Task: estimate the PET-OMAD-S+D3(BJ) (machine-learned potential) result for monoclinic YHTeSe (space group Pm).
Answer: G$_{Hill}$ 12.03 GPa, modulus of elasticity (Hill average) 30.82 GPa, maximum zone-centre phonon frequency ω$_{max}$ of the modelled cell 2251 cm^-1, mixing enthalpy with respect to P21/m YHSe$_2$ and P21/m YHTe$_2$ 19.46 meV per atom and VRH Poisson's ratio 0.281

Q: What does r2SCAN+D4 give for Cs2Cd2F4BrCl (space group I4mm)?
A: The average electron effective mass is 0.45 m_e.

Task: estimate the HSE06 result for rhombohedral TaNbTi$_2$C$_3$ (space group R3m).
Answer: near-Fermi-level density of states (DOS, window half-width ≈ 0.2 eV) 0.310 states/eV per atom

Q: What does optB86b-vdW give for monoclinic Au$_2$Br$_3$Cl (space group Pm)?
A: The near-Fermi-level density of states (DOS, window half-width ≈ 0.2 eV) is 0.725 states/eV per atom.

Q: What does PBEsol on HSE06 bands with spin–orbit coupling give for tetragonal AlN (space group P4$_2$/mnm) (+3% uniaxial strain along [110])?
A: The isotropic average of the electron mobility at T = 300 K is 1077 cm² V⁻¹ s⁻¹, the μ$_e$ along the stress axis at 300 K is 1097 cm² V⁻¹ s⁻¹, the mean transverse electron mobility (⊥ to the loading axis, 300 K) is 1067 cm² V⁻¹ s⁻¹, the Tr(μ$_h$)/3 at T = 300 K is 102.5 cm² V⁻¹ s⁻¹, the hole mobility along the stress direction at 300 K is 82.26 cm² V⁻¹ s⁻¹ and the average μ$_h$ normal to the stress axis at 300 K is 112.6 cm² V⁻¹ s⁻¹.
Measurements on unstrained AlN (P63mc) find an electron mobility of 426 cm²/(V s). Measurements on unstrained AlN (wurtzite, P63mc) find a hole mobility of 14 cm²/(V s) (highest value).

Q: What does r2SCAN+rVV10 give for monoclinic CaAu$_2$F$_8$ (space group C2/m) (remark: doubtful)?
A: The average electron effective mass is 1.79 m_e.

Task: estimate the rev-vdW-DF2 result for monoclinic Ge$_8$SnSi (space group Cm).
Answer: near-Fermi-level density of states (DOS, window half-width ≈ 0.4 eV) 0.053 states/eV per atom

Q: What does GAM give for MgPdCuGe (space group F-43m)?
A: The ΔE$_f$ is -0.33 eV atom⁻¹.

Q: What does optB88-vdW give for rhombohedral Pd$_5$Pb (space group R32)?
A: The ΔE$_f$ is -0.16 eV atom⁻¹.

Task: estimate the r²SCAN result for tetragonal ScHfP$_2$ (space group P4/mmm).
Answer: near-Fermi-level density of states (DOS, window half-width ≈ 0.2 eV) 0.314 states/eV per atom, average electron speed at the Fermi level 7.791 10⁵ m/s, direction-averaged ω$_p$ 5.568 eV, ω$_p$ (basal plane) 5.517 eV, intraband plasma energy for polarisation parallel to the c axis 5.668 eV and directionally averaged resistivity–mean free path product 13.64 10⁻¹⁶ Ω m²

Task: estimate the PET-OMat-S (machine-learned potential) result for hexagonal CsZnP (space group P6$_3$/mmc).
Answer: G$_{Hill}$ 21.26 GPa, modulus of elasticity (Hill average) 52.13 GPa, elastic constant C$_{11}$ 86.88 GPa, elastic constant C$_{12}$ 22.62 GPa, elastic constant C$_{13}$ 6.91 GPa and elastic constant C$_{33}$ 52.41 GPa

Q: What does MACE-MPA-0 (machine-learned potential) give for Sn6Si3Ge (space group R3m) (+0.5% uniaxial strain along [11-20]) (remark: without LO-TO splitting)?
A: The highest-frequency Γ mode without LO–TO splitting is 300 cm^-1.

Task: estimate the BLYP result for trigonal RbLiSnCl$_6$ (space group P312) (remark: doubtful).
Answer: harmonic mean of the directional hole effective masses 5.605 m_e

Q: What does BLYP give for cubic Laves phase YNi$_2$?
A: The V/N is 16.2 Å^3/atom.
As measured, it has a volume of 15.04 Å³/atom (diffraction).

Q: What does HLE16 give for SrAcInO4 (space group I4mm)?
A: The ⟨ε$_∞$⟩ is 3.719, the zero-frequency electronic refractive index (directional average) is 1.929 and the birefringence (n$_e$ − n$_o$) is 0.059.

Q: What does HSEsol give for tetragonal Ru$_2$ZrGe (space group P4/mmm)?
A: The calculated E$_g$ is 0.00 eV.

Task: estimate the PET-OMAD-S (machine-learned potential) result for orthorhombic RuWCN (space group Pmn2$_1$) (remark: without LO-TO splitting).
Answer: highest-frequency Γ mode without LO–TO splitting 733 cm^-1

Task: estimate the TASK result for ScYN2 (space group Pmm2).
Answer: harmonic mean of the directional hole effective masses 0.383 m_e

Task: estimate the HSE06 result for Ga4AlP3As2 (space group R3m) (+1.5% biaxial strain in the (10-10) plane).
Answer: calculated E$_g$ 1.90 eV

Q: What does optB86b-vdW give for L12 Fe$_3$Ga?
A: The ΔE$_f$ is -0.13 eV atom⁻¹.

Task: estimate the SevenNet-0 (machine-learned potential) result for tetragonal TaZnAl$_2$ (space group I-4m2).
Answer: V/N 15.7 Å^3/atom

Q: What does HSE06 give for triclinic ZnTlAlSeS$_2$Te (space group P1)?
A: The density is 5.108 g/cm³, the mean nearest-neighbor separation is 2.398 Å, the a-axis lattice constant is 5.519 Å, the b is 5.662 Å, the lattice parameter c is 6.948 Å and the mean bond length at the Se site for 3-fold coordination is 2.528 Å.

Q: What does PBEsol give for hexagonal SrPtO$_3$ (space group P6$_3$mc)?
A: The calculated E$_g$ is 1.93 eV.

Q: What does optB88-vdW give for rhombohedral TiAsPS$_6$ (space group R3)?
A: The maximum zone-centre phonon frequency ω$_{max}$ of the modelled cell is 511.7 cm^-1.

Q: What does PBEsol give for InGa3P2Sb2 (space group Pm) (remark: without LO-TO splitting)?
A: The highest-frequency Γ mode without LO–TO splitting is 328 cm^-1.

Q: What does PBEsol+DMFT give for MgNbZn2 (space group Fm-3m)?
A: The largest local d moment surviving at long times in the paramagnet is 0.685 μ_B, the largest instantaneous d-shell moment m$_{inst}$ is 1.959 μ_B and the mass enhancement m*/m is 1.421.

Q: What does vdW-DF give for monoclinic MgSbSe$_2$I (space group C2/m)?
A: The ΔE$_f$ is -0.87 eV atom⁻¹.

Task: estimate the r²SCAN result for PtPd5 (space group Cmmm).
Answer: calculated E$_g$ 0.00 eV

Q: What does r²SCAN give for Zr2V3Ir (space group R-3m)?
A: The V/N is 16.5 Å^3/atom.

Task: estimate the MS-B86bl result for Sc2CuAgSe4 (space group Cm) (at 1.5 GPa).
Answer: calculated E$_g$ (direct) 1.149 eV

Task: estimate the LDA result for half-Heusler TiCoAs (space group F-43m) (at 4 GPa).
Answer: V/N 13.5 Å^3/atom

Q: What does PBEsol give for rhombohedral PdPtBr$_6$ (space group R-3) (on the lattice of NiPtBr6) (remark: doubtful: a missing or small moment may come from starting with too little spin, or none)?
A: The frequency of the lowest Γ-point optical mode (negative values denote imaginary frequencies) is 51.27 cm^-1.